Calculated properties

WMo3Se8 (space group P-6m2) (+1% uniaxial strain along [1-100]) was studied in PBE+D3(BJ) (remark: without LO-TO splitting), where its top optical phonon equals 349 cm⁻¹.
Within MACE-MPA-0 (machine-learned potential), FeMn<sub>2</sub>CSn (space group P4/mmm, No. 123) (remark: without LO-TO splitting) is found to have a top optical phonon of 512 cm⁻¹.
Al3AsSb2 (space group Imm2) (+2.4% biaxial strain in the (001) plane, other dimensions held) was studied in PET-OMat-S (machine-learned potential) (remark: without LO-TO splitting), where its top optical phonon equals 312 cm⁻¹.
Within vdW-DF-C09, CdI2-type PtSe<sub>2</sub> (-1.2% biaxial strain parallel to (0001)) (remark: without LO-TO splitting) is found to have a top optical phonon of 223 cm⁻¹.
Within GFN1-xTB (tight binding), Si<sub>2</sub>GeN<sub>4</sub> (space group P2<sub>1</sub>/m, No. 11) (+2% axial strain along [010] at fixed cross-section) (remark: without LO-TO splitting) is found to have a top optical phonon of 841 cm⁻¹.
Within PBE+D3(BJ), WMoS4 (space group P-6m2) (+2% biaxial strain in the (0001) plane) (remark: without LO-TO splitting) is found to have a top optical phonon of 458 cm⁻¹.
tetragonal BaO2 (space group I4/mmm) was studied in r²SCAN (remark: without LO-TO splitting), where its top optical phonon equals 911 cm⁻¹. When it is measured, the highest zone-centre phonon is 843 cm⁻¹ (powder, Raman).
Within GGA-PBEsol, NbRuCoAl (space group P4mm) (remark: without LO-TO splitting) is found to have a top optical phonon of 381 cm⁻¹.
ordered Ba<sub>0.5</sub>Ca<sub>0.5</sub>TiO<sub>3</sub> (space group I-42m, No. 121) was studied in rigid-ion Morse (force field) (remark: doubtful; without LO-TO splitting), where its top optical phonon equals 847 cm⁻¹.
VMoAs<sub>2</sub> (space group P3m1, No. 156) was studied in PET-OMat-S (machine-learned potential) (remark: without LO-TO splitting), where its top optical phonon equals 304 cm⁻¹.
HgBr<sub>2</sub> (space group P4<sub>2</sub>/nmc, No. 137) (-3% biaxial strain parallel to (001)) was studied in PET-MAD-S 1.6+D3(BJ) (machine-learned potential) (remark: without LO-TO splitting), where its top optical phonon equals 171 cm⁻¹.
Within GGA-PBEsol, Mg<sub>2</sub>AsI (space group R3m, No. 160) (+3% biaxial strain parallel to (0001)) (remark: without LO-TO splitting) is found to have a top optical phonon of 337 cm⁻¹.
Within PET-OMat-S (machine-learned potential), CoFeNi6 (space group Fm-3m) (remark: without LO-TO splitting) is found to have a top optical phonon of 296 cm⁻¹.
Sr3SnTi2O9 (space group Cmmm) was studied in MACE-MPA-0 (machine-learned potential) (remark: without LO-TO splitting), where its top optical phonon equals 774 cm⁻¹.
Within revPBE, Hf<sub>2</sub>Au (space group I4/mmm, No. 139) (+1.5% biaxial strain parallel to (001)) (remark: without LO-TO splitting) is found to have a top optical phonon of 164 cm⁻¹.
HfTaO<sub>4</sub> (space group Cmmm, No. 65) was studied in MACE-MPA-0 (machine-learned potential) (remark: without LO-TO splitting), where its top optical phonon equals 602 cm⁻¹.
Within r²SCAN, CdHgSSe (space group P3m1) (+1.6% uniaxial strain along [0001]) (remark: without LO-TO splitting) is found to have a top optical phonon of 251 cm⁻¹.
ordered Cd<sub>0.5</sub>Hg<sub>0.5</sub>S<sub>0.5</sub>Te<sub>0.5</sub> (space group P3m1, No. 156) was studied in PW91 (remark: without LO-TO splitting), where its top optical phonon equals 249 cm⁻¹.
ZrTiSi2 (space group Cmmm) was studied in GGA-PBEsol (remark: without LO-TO splitting), where its top optical phonon equals 352 cm⁻¹.
Within MACE-MPA-0 (machine-learned potential), ZrSiC2 (space group P63mc) (remark: without LO-TO splitting) is found to have a top optical phonon of 659 cm⁻¹.
MgCoO<sub>2</sub> (space group P3m1, No. 156) was studied in PET-OMat-S (machine-learned potential) (remark: without LO-TO splitting), where its top optical phonon equals 616 cm⁻¹.
cubic SrF<sub>2</sub> (space group Fm-3m, No. 225) was studied in GGA-PBE (remark: doubtful; without LO-TO splitting), where its top optical phonon equals 266 cm⁻¹. In experiments on SrF2 (Fm-3m), the highest zone-centre phonon is 383 cm⁻¹ (fluorite, 300 K).
Within PET-OMat-S (machine-learned potential), Pt2NCl (space group P-4m2) (+1.6% biaxial strain in the (001) plane, other dimensions held) (remark: without LO-TO splitting) is found to have a top optical phonon of 684 cm⁻¹.
Within MACE-MPA-0 (machine-learned potential), alpha-LiAlO<sub>2</sub> (remark: without LO-TO splitting) is found to have a top optical phonon of 695 cm⁻¹.